At the DFT-r2SCAN level, Ga3PtRu2 [Cmmm] shows a bulk modulus B of 218 GPa.
According to DFT-r2SCAN, TaYb2N3 [C2/c] has a bulk modulus B of 101 GPa.
According to DFT-r2SCAN, Ni8IrAl8Si2 [R3m] has a bulk modulus B of 174 GPa.
According to DFT-r2SCAN, TaTiSc4C5 [C2] has a bulk modulus B of 157 GPa.
According to DFT-r2SCAN, Al9Co2Sr [P6/mmm] has a bulk modulus B of 91 GPa.
At the r²SCAN+rVV10 level, In6As2Se5S [Cm] shows a bulk modulus B of 40 GPa.
At the DFT-r2SCAN level, Mn2Au2OS3 [P3m1] shows a bulk modulus B of 85 GPa.
According to DFT-r2SCAN, Cu2WO4 [Cmc21] has a bulk modulus B of 95 GPa.
According to r²SCAN+rVV10, BaTiN2 [P4/nmm] has a bulk modulus B of 117 GPa.
At the DFT-r2SCAN level, IrAlF6 [P21/c] shows a bulk modulus B of 61 GPa.
According to DFT-r2SCAN, Nb13VAlB30 [P-6m2] has a bulk modulus B of 282 GPa.
At the DFT-r2SCAN level, rock-salt ThGe shows a bulk modulus B of 91 GPa.
According to DFT (LDA), ZrN [P63/mmc] has a bulk modulus B of 281 GPa. Experiment gives ZrN (Fm-3m) a bulk modulus of 216 GPa (single crystal, from measured single-crystal elastic constants).
At the DFT-r2SCAN level, BiZn2O6P [Pnma] shows a bulk modulus B of 113 GPa.
At the r²SCAN+rVV10 level, Mo6ThSe6S2 [R-3] shows a bulk modulus B of 100 GPa.
At the DFT-r2SCAN level, Ni20Sn2GeB6 [Fm-3m] shows a bulk modulus B of 232 GPa.
According to DFT-r2SCAN, OsRe6CN2 [P-6m2] has a bulk modulus B of 420 GPa.
At the DFT-r2SCAN level, NaYRu3Si3 [P4/nmm] shows a bulk modulus B of 94 GPa.
According to r²SCAN+rVV10, SrCu2GeSe4 [Ama2] has a bulk modulus B of 50 GPa.
At the r²SCAN+rVV10 level, SbAsS3 [P21/c] shows a bulk modulus B of 20 GPa.
According to r²SCAN+rVV10, AgY2LiTe4 [P-4] has a bulk modulus B of 46 GPa.
At the DFT-PBEsol level, YZrNi2 [Amm2] shows a bulk modulus B of 108 GPa.
At the DFT-r2SCAN level, Hf7Ni2O12 [I-4m2] shows a bulk modulus B of 199 GPa.
At the DFT-r2SCAN level, Pd5Ni3Tc6 [P-6] shows a bulk modulus B of 243 GPa.
According to DFT-r2SCAN, Ni2LaP2 [I4/mmm] has a bulk modulus B of 102 GPa.
According to DFT-r2SCAN, Sc3Lu3Gd10O24 [P-1] has a bulk modulus B of 150 GPa.
At the DFT-r2SCAN level, Ga2Ni3Zr [P63/mmc] shows a bulk modulus B of 168 GPa.
According to DFT-r2SCAN, Rh has a bulk modulus B of 284 GPa. Experiment gives it a bulk modulus of 266.5 GPa (300 K).
At the DFT-r2SCAN level, Mg2BaO3 [Immm] shows a bulk modulus B of 117 GPa.
According to DFT-r2SCAN, CsIrPtSi2 [I-4m2] has a bulk modulus B of 51 GPa.
According to DFT-r2SCAN, TiW2B4 [Immm] has a bulk modulus B of 323 GPa.
According to DFT-r2SCAN, ReTa3 [Immm] has a bulk modulus B of 246 GPa.